First-principles data

| Compound | Symmetry | System | Method | Remark | Result | experimental value |
|---|---|---|---|---|---|---|
| BrCl$_{2}$Rb$_{3}$ | #187 | Se dopant on a Br site (Se$_\text{Br}$), substituted fraction x = 1/4 | DFT (PBE) | - | total spin moment m$_{s}$ of the cell 1 Bohr magnetons; largest local spin magnetic moment μ$_{spin}$ 0.496 Bohr magnetons | - |
| 2H-molybdenum ditelluride | - | Fe dopant on a Mo site (Fe$_\text{Mo}$), -2% (0001) epitaxial strain, dopant fraction 1/8 | rev-vdW-DF2 | - | total spin moment m$_{s}$ of the cell 2.004 Bohr magnetons; largest local spin magnetic moment μ$_{spin}$ 1.900 Bohr magnetons | - |
| chromium disilicide (0001) surface | #181 | film thickness 10.6 Å | DFT (PBEsol) | doubtful | workfunction 4.33 eV | CrSi2 (P6222): work function = 3.78 eV |
| Sb4S3Se3 | Pm | As substituting for Se (site 3 of 6), 16.7% As | r2SCAN+D3(BJ) | - | lattice parameter a 11.04 Å; b-axis lattice constant 3.902 Å; cell parameter along the c axis 12.07 Å; average distance from the dopant site to its 3 nearest neighbors 2.695 Å; volumetric strain based on volume per atom -0.412 % | - |
| GaO$_{6}$SbSr$_{2}$ (100) surface | #87 | film thickness 8.3 Å | DFT (PBEsol) | - | surface energy per unit area 1.23 J m-2 | - |
| magnesium oxide (001) surface | - | film thickness 4.3 Å | PW91 | doubtful: it includes the strain energy of another functional's geometry | surface energy per unit area 0.90 J m-2 | surface energy = 1.2 J/m² (rock-salt, (001) face) |
| ordered PbS$_{0.5}$Se$_{0.5}$ | #166 | - | DFT (PBE) | - | theoretical largest energy gap near the Fermi level 0.352 eV; theoretical electronic gap between occupied and empty levels 0.352 eV | PbS0.5Se0.5 (alloy, Fm-3m): band gap = 0.33 eV (300 K) |
| Ni$_{3}$PtSi$_{4}$ | #6 | Ag dopant on a Ni site (Ag$_\text{Ni}$) (site 2 of 3), substituted fraction x = 1/12 | DFT (PBEsol) | - | average DOS within approximately ±0.4 eV of the Fermi level 0.298 states/eV per atom | - |